Computed values

Q: What does DFT-LDA give for an ultrathin sheet of hexagonal graphite (C) (N = 2 layers) (remark: doubtful)?
A: The workfunction is 4.46 eV.
In experiments on C (P63/mmc), the work function is 4.8 eV (film, 7 layers, Kelvin probe force microscopy in ultra-high vacuum).